First-principles data

- orthorhombic InGaS2Se (Cmc21, orthorhombic): SevenNet-0+D3(BJ) (machine-learned potential) lowest optical phonon at the zone centre (negative if imaginary) 28.65 cm⁻¹
- orthorhombic MgCd2Zn3Se6 (Pmm2, orthorhombic): DFT-r2SCAN electron effective mass 0.13 m_e
- tetragonal SrCuSeF (P4/nmm, tetragonal), +2% strain along the [110] axis, no transverse cell relaxation: DFT-r2SCAN computed band gap 1.65 eV [experiment: SrCuSeF (P4/nmm): band gap 2.8 eV (film, UV-vis-NIR optical transmission)]
- tetragonal Fr2WOCl5 (I4mm, tetragonal), +3% isotropic strain within the (001) plane: DFT-PBEsol (remark: doubtful: the average over energy may be far from the value at the Fermi level itself, and can even change the other way) density of states within about 0.2 eV of the Fermi level 0.526 states/eV per atom
- tetragonal ScHfAg4 (P4/mmm, tetragonal): SOGGA volume 17.8 Å³/atom
- orthorhombic SrGeO2 (Pmmn, orthorhombic): DFT-PBEsol (remark: doubtful) electron effective mass 1.05 m_e
- orthorhombic BaCuAgSnGe (Imm2, orthorhombic): PET-OMAD-S (machine-learned potential) volume 22.8 Å³/atom
- cubic CoMnCr4Se8 (F-43m, cubic): MACE-MPA-0 (machine-learned potential) (remark: not the ground state) longitudinal speed of sound in a polycrystal 4.188 km/s, transverse speed of sound in a polycrystal 2.049 km/s, elastic Debye temperature 248.8 K
- B19 TiPt (Pmma, orthorhombic), [100]–[010] shear strain: +2.25%: DFT-PBEsol density of states within about 0.2 eV of the Fermi level 0.986 states/eV per atom, mean Fermi velocity 3.418 10⁵ m/s, energy relative to the unstrained cell 1.809 meV/atom, shear stress 1.677 GPa
- ZnSiN2 (R-3m), +1.5% uniaxial strain along [0001], other dimensions held: DFT-HSE06 computed smallest direct gap 4.262 eV
- WRh2 (Immm): DFT-PBEsol volume 14.1 Å³/atom
- tetragonal Nb4CuGa (I422, tetragonal): DFT-PBEsol density of states within about 0.2 eV of the Fermi level 0.795 states/eV per atom
- 1T-PdSe2 (P-3m1), +1.5% shear strain between [0001] and [1-100]: DFT (LDA) lowest optical phonon at the zone centre (negative if imaginary) 117.0 cm⁻¹
- Sn2GeSi2 (R-3m), +1.6% biaxial strain in the (0001) plane: DFT-HSE06 volume 26.8 Å³/atom
- rutile tungsten(IV) oxide (P42/mnm, tetragonal), -0.5% isotropic strain within the (100) plane: HSEsol+SOC density of states within about 0.2 eV of the Fermi level 0.163 states/eV per atom
- BaSiF6 (R-3): DFT-PBEsol computed smallest direct gap 7.797 eV
- HfPtGa (P63/mmc): DFT-HSE06 volume 16.9 Å³/atom
- wurtzite beryllium telluride (P63mc, hexagonal), under an applied pressure of 2 GPa: DFT-HSE06 lowest optical phonon at the zone centre (negative if imaginary) 69.66 cm⁻¹
- orthorhombic ordered Ba0.75Sr0.25 (Cmmm, orthorhombic): DFT (LDA) formation energy 0.00 eV/atom
- 1T-HfS2 (P-3m1), at 3 GPa: rev-vdW-DF2 computed band gap 0.56 eV [experiment: HfS2 (P-3m1) at ambient pressure: band gap 2.0 eV (indirect)]
- monoclinic SnGe3SeTe3 (Pm, monoclinic): r2SCAN+rVV10+SOC formation energy -0.09 eV/atom
- SiAsS (P-1), +2.4% uniaxial strain along [100], other dimensions held: PET-MAD-S 1.6+D3(BJ) (machine-learned potential) energy relative to the unstrained cell 1.494 meV/atom, uniaxial stress, positive in tension 0.872 GPa
- Ti2Nb2N3 (C2/m): MACE-MPA-0 (machine-learned potential) (remark: without LO-TO splitting) highest zone-center phonon 566 cm-1
- trigonal LiIrS2 (P-3m1, trigonal): r2SCAN+D3(BJ)-ATM computed smallest direct gap 1.580 eV
- tetragonal Pt5AlGa (P4/mmm, tetragonal): optB88-vdW density of states within about 0.2 eV of the Fermi level 0.762 states/eV per atom
- orthorhombic SrMgIn4Pd2 (Immm, orthorhombic): DFT-HSE06 computed band gap 0.00 eV
- orthorhombic Cu2HgSnSe2Te2 (Fmm2, orthorhombic): DFT-PBEsol formation energy -0.17 eV/atom
- Ge2BiAsTe5 (Cm): DFT-r2SCAN mean distance from the As site to its 6 nearest neighbours 3.062 Å
- GaNbO4 (C2/m): DFT-r2SCAN lowest optical phonon at the zone centre (negative if imaginary) 110.8 cm⁻¹, mean lattice thermal conductivity at 300 K 9.126 W/(m K), mean lattice thermal conductivity at 300 K with a single isotope of each element 9.143 W/(m K)
- orthorhombic AlYGaSn (Pmmm, orthorhombic): vdW-DF3-opt2 (remark: doubtful) density of states within about 0.2 eV of the Fermi level 0.323 states/eV per atom
- orthorhombic TaVGa (Imma, orthorhombic), +0.5% isotropic strain within the (100) plane: DFT-HSE06 (remark: without LO-TO splitting) highest zone-center phonon 398 cm-1
- monoclinic ordered Ta0.5Nb0.5Pd2 (C2/m, monoclinic): rVV10 computed band gap 0.00 eV